Static dielectric constant, by material and method

zabuyelite (Li2CO3)
- expt.: 4.9 (monoclinic, at 166 kHz)
- calculated, DFT-PBEsol: 5.449
- calculated, DFT-HSE06: 5.28
- calculated, DFT-r2SCAN: 5.2

CuSO4·H2O (P-1)
- expt.: 7
- calculated, r2SCAN and HSE06: 6.01

Li3BO3 (P21/c)
- expt.: 5 (ceramic, approximate value, microwave frequency)
- calculated, DFT-PBEsol: 7.03
- calculated, DFT-r2SCAN: 6.65
- calculated, DFT-HSE06: 6.84

Ag6Mo10O33 (P-1)
- expt.: 14 (ceramic, microwave, sintered at 500 C)
- calculated, DFT-r2SCAN: 19.1
- calculated, r2SCAN+D4: 17.5
- calculated, r2SCANh: 19.7

beta-GaS (P63/mmc)
- expt.: 8.63 (average over crystal directions)
- calculated, DFT-HSE06: 6.94
- calculated, DFT-PBE: 7.4
- calculated, PBE0: 6.84

α-BiNbO4
- expt.: 41.5 (ceramic, microwave, with 0.4 wt% B2O3 sintering aid, sintered 960 C)
- calculated, DFT-HSE06: 49.2
- calculated, DFT-PBE: 51.7
- calculated, DFT-r2SCAN: 66.3

La2ZnTiO6 (P21/c)
- expt.: 34 (polycrystal, 96% dense, microwave resonance at 4.25 GHz)
- expt.: 28.3 (ceramic, microwave, sol-gel)
- expt.: 30 (ceramic, microwave frequency, sol-gel powder)
- expt.: 33.97 (polycrystal, microwave parallel-plate resonator)
- calculated, DFT-HSE06: 37.3
- calculated, DFT-r2SCAN: 38.7

orthorhombic YF3
- expt.: 9.723 (along b, 295 K, polarized infrared reflectance)
- expt.: 15.8 (along c, 295 K, polarized infrared reflectance)
- calculated, DFT-r2SCAN: 10.7